Silver substituting for tin in SrSnO3 (strontium stannate) in No. 74 (x_Ag = 12.5%) was studied in r2SCAN, where its computed maximum bandgap in the neighbourhood of the Fermi energy equals 1.417 eV and its computed electronic gap between occupied and empty levels equals 0.370 eV. Measurements on undoped SrSnO3 (Pnma) find an optical gap of 4.1 eV (roughly, an indirect gap, at an unstated temperature).
Neutral interstitial hydrogen in AgHS in No. 12 (24 atoms per supercell) was studied in PBEsol, where its computed maximum bandgap in the neighbourhood of the Fermi energy equals 0.373 eV and its computed electronic gap between occupied and empty levels equals 0.000 eV.
Within sX-LDA, CuH3NCl in No. 199 is found to have a computed maximum bandgap in the neighbourhood of the Fermi energy of 3.750 eV and a computed electronic gap between occupied and empty levels of 3.750 eV.
Within HSE06, a neutral sodium-on-lithium antisite in NaLiBa2H6 in No. 123 (40 atoms per supercell) is found to have a computed maximum bandgap in the neighbourhood of the Fermi energy of 3.098 eV and a computed electronic gap between occupied and empty levels of 3.098 eV.
Potassium substituting for rubidium (8-fold site) in Rb4CdCl6 in No. 167 (1 out of 16) was studied in HSE06, where its computed maximum bandgap in the neighbourhood of the Fermi energy equals 5.332 eV and its computed electronic gap between occupied and empty levels equals 5.332 eV.
Within HSE06, phosphorus substituting for oxygen (site 1 of 14) in La2Si2O7 (lanthanum disilicate) in No. 1 (1 out of 28) is found to have a computed maximum bandgap in the neighbourhood of the Fermi energy of 2.120 eV, a computed electronic gap between occupied and empty levels of 1.903 eV, a net spin magnetic moment per cell of 1 μB and a largest local spin magnetic moment μ_spin of 0.384 μB.
Scandium substituting for zinc (site 2 of 2) in Zn3Ta2O8 in No. 15 (1 out of 6) was studied in HSE06, where its computed maximum bandgap in the neighbourhood of the Fermi energy equals 3.958 eV, its computed electronic gap between occupied and empty levels equals 1.151 eV and its net spin magnetic moment per cell equals 1 μB. When undoped Zn3Ta2O8 (C2/c) is measured, the band gap is 4.5 eV (powder, UV-Vis diffuse reflectance).
Within HSE06, lead substituting for aluminum in TiAuAl in No. 216 (1 out of 8) is found to have a computed maximum bandgap in the neighbourhood of the Fermi energy of 0.919 eV and a computed electronic gap between occupied and empty levels of 0.000 eV.